Mg3Zn3S5Se (P3m1)
functional: DFT (r2SCAN)
atomic volume: 21.7 Å³/atom

FrCsAgScCl6 (F-43m)
functional: DFT-PBEsol
calculated Eg: 3.17 eV

ordered Ba2.5Sr0.5BPO3 (P-6m2)
functional: DFT-PBEsol
polycrystalline transverse sound velocity: 2.532 km s⁻¹
θD from the mean sound velocity: 303.3 K

HfTi2AlB (P4/mmm)
functional: DFT-PBEsol
remark: without LO-TO splitting
top zone-centre optical mode: 702 cm^-1

ScAl4As5 (I-4)
functional: hybrid DFT (HSE06)
remark: without LO-TO splitting
top zone-centre optical mode: 346 cm^-1

YPdAs (F-43m)
functional: EV93
extraordinary minus ordinary refractive index: 0.000

Cu3Ni (Fm-3m), fixed Cu3Al cell
functional: N12-SX
DOS within ~0.2 eV of EF: 0.293 states/eV per atom
maximum site-projected spin moment: 0.001 μB

NaH2N (P-421m)
functional: HSE06+D3
calculated Eg: 4.06 eV

Ag2HgSiS3Se (Cm)
functional: SOGGA
directionally averaged hole effective mass (harmonic mean): 0.856 m₀
Voigt–Reuss–Hill shear modulus: 15.59 GPa
Young's modulus (Voigt–Reuss–Hill average): 42.44 GPa
Voigt-Reuss-Hill Poisson ratio ν_VRH: 0.361
longitudinal sound velocity vl (polycrystalline): 3.504 km s⁻¹

TaSi (Pnma), -1% uniaxial strain along [001]
functional: OFR2
DOS within ~0.2 eV of EF: 0.510 states/eV per atom
strain-induced change in total energy: 1.747 meV/atom
uniaxial stress (tension positive): -3.644 GPa

zinc-blende SiGe (F-43m), +1.5% shear strain between [001] and [110]
functional: LDA+SOC
calculated Eg: 0.35 eV
lab value: Si0.5Ge0.5 (alloy, amorphous): optical gap = 1.45 eV (film, hydrogenated a-Si,Ge:H, about 50 at.% Ge, glow discharge, Tauc plot)

silver(I) nitrate (R-3c), +4.5% shear deformation between [0001] and [11-20]
functional: DFT (r2SCAN)
average distance from each atom to its closest neighbor: 1.486 Å
minimum first-shell distance around O: 1.255 Å
largest O–ligand distance in the first coordination shell: 1.258 Å

Sc4In2GaN7 (R3m)
functional: PET-MAD-S 1.6+D3(BJ) (machine-learned potential)
atomic volume: 11.2 Å³/atom

MgNi2P2 (I4/mmm)
functional: SCAN
DOS within ~0.2 eV of EF: 0.408 states/eV per atom

ScGaAl2N4 (P-42m)
functional: DFT-PBEsol
crystallographic density Dx: 4.017 g cm⁻³
average distance from each atom to its closest neighbor: 1.938 Å
lattice parameter a: 4.511 Å
cell parameter along the c axis: 4.563 Å
mean Sc-site bond distance (CN = 4): 2.052 Å

ordered Hg0.2Zn0.8Te (R3m)
functional: DD-r2SCANH
calculated Eg: 1.43 eV

As4Se3O4 (Amm2)
functional: DFT (r2SCAN)
formation energy per atom: -0.35 eV per atom

WPd3 (I4/mmm)
functional: PET-OMat-S (machine-learned potential)
lowest optical-branch frequency at the BZ center (negative for an imaginary mode): 108.9 cm^-1

TiSi2-type titanium digermanide
functional: HSEsol
DOS within ~0.2 eV of EF: 0.258 states/eV per atom

ordered Ga0.25Al0.75N (P3m1), uniaxial strain ε = -0.75% along [0001]
functional: hybrid DFT (HSE06)
calculated Eg: 4.80 eV
lab value: Ga0.25Al0.75N (alloy, P63mc): band gap = 5.2 eV (film, doped, 295 K, photoluminescence)

barium aluminum tantalate (Fm-3m)
functional: DFT-PBEsol
K0: 176 GPa

BaSrFeTaO6 (F-43m)
functional: AK13
remark: not the ground state
maximum site-projected spin moment: 4.135 μB

Ba2Mn4Pb3Ge (Amm2)
functional: DFT-PBEsol
remark: not the ground state
magnetic moment per atom: 1.41 μB per atom

hexagonal perovskite barium nickel trioxide, (0001)-plane biaxial strain: +1%
functional: DFT (r2SCAN)
lattice parameter a: 5.706 Å
cell parameter along the c axis: 4.767 Å
crystallographic density Dx: 6.030 g cm⁻³
average distance from each atom to its closest neighbor: 2.067 Å
minimum first-shell distance around Ba: 2.860 Å
largest Ba–ligand distance in the first coordination shell: 3.020 Å
lab value: unstrained BaNiO3 (2H-BaNiO3 type, P63/mmc): a = 5.629, c = 4.811 Å